{"formula": "sodium hafnium nitride Na₂Hf₃N₄", "sg": "R3̄m", "xc": "r2SCAN", "ρ [g/cm³]": 8.25, "cohesive energy [eV atom⁻¹]": 5.97, "electronic DOS g(EF) [per eV per atom]": 0.18}
{"formula": "GeO(SeO4)", "sg": "C2/c", "xc": "HSE06", "n-type Fermi surface complexity factor Nv*K* from HSE06": 1, "HSE06 electron effective mass along the lightest direction [m0]": 0.38, "effective mass m* of electrons along the axis of largest mass from the HSE06 hybrid functional [m0]": 0.49, "smallest HSE06-calculated vertical energy difference between the electron band and the next band near the CB edge [eV]": 1.45, "assured electron complexity factor (HSE06)": 1, "assured HSE06 electron DOS effective mass [m0]": 0.42}
{"formula": "Ca₃Ta₄O₁₂F₂", "sg": "R3̄m", "xc": "r²SCAN+U ΔSCF, scaled to measurement", "estimated energy of the first Ce³⁺ 4f–5d absorption band [eV]": 3.65}
{"formula": "lithium aluminum hafnium oxide Li₃AlHfO₅", "sg": "Cm", "xc": "r2SCAN", "energy relative to competing phases [meV atom⁻¹]": 45}
{"formula": "SbB₃N₃F₃", "sg": "P2₁", "xc": "r²SCAN+rVV10", "calculated energy gap [eV]": 3.47}
{"formula": "ZnGaIO₆", "sg": "P312", "xc": "HSE06", "calculated minimum direct band gap [eV]": 2.09, "calculated band gap including spin-orbit coupling [eV]": 1.66}
{"formula": "cesium titanium tantalum sulfide CsTi₂TaS₆", "sg": "P6₃/mcm", "case": "(112̄4) surface", "xc": "r2SCAN", "surface energy σ [J/m^2]": 0.32}
{"formula": "PbSbTeSeI", "sg": "P321", "xc": "r²SCAN+rVV10", "interlayer slip barrier per unit area [meV/Å^2]": 0.46, "interlayer slip barrier (harder-to-shear interface if there are two) [meV/Å^2]": 0.58}
{"formula": "Ni₄In₂RhSbO₁₂", "sg": "R3", "xc": "r2SCAN", "ρ [g/cm³]": 6.81, "cohesive energy [eV atom⁻¹]": 4.58, "electronic DOS g(EF) [per eV per atom]": 0.185}
{"formula": "intermetallic Rh₂ZnIn", "sg": "Fm3̄m", "case": "(110) surface", "xc": "r²SCAN+rVV10", "surface energy σ [J/m^2]": 1.99}
{"formula": "CsMgTeBr", "sg": "P4̄2m", "xc": "r²SCAN+rVV10", "B0 [GPa]": 14}
{"formula": "potassium indium molybdenum oxide K₅InMo₄O₁₆", "sg": "C2/c", "experiment": "K5InMo4O16 (Cc): volume = 16.25 Å³/atom (diffraction)", "xc": "r2SCAN", "atomic volume [Å³ per atom]": 16.3}
{"formula": "Sr₂TiGeO₆", "sg": "P4/mmm", "case": "(211) surface", "xc": "r2SCAN", "surface energy σ [J/m^2]": 1.29}
{"formula": "strontium disulfate", "sg": "Pa3̄", "xc": "r2SCAN", "shear modulus μ [GPa]": 9, "Young's modulus (Y) [GPa]": 26}
{"formula": "strontium tin phosphide Sr₅Sn₂P₆", "sg": "Pbam", "xc": "HSE06", "calculated minimum direct band gap [eV]": 1.04, "calculated band gap including spin-orbit coupling [eV]": 1.01}
{"formula": "vanadium iron silicide VFe₆Si₆", "sg": "Immm", "xc": "r2SCAN", "remark": "the magnetic order is undecided", "largest local moment [μ_B]": 2.19, "saturation magnetic polarisation Js [T]": 0.00, "Fermi-level spin polarization magnitude [%]": 0.00, "E(lowest non-FM order) − E(FM) [meV per magnetic atom]": -3}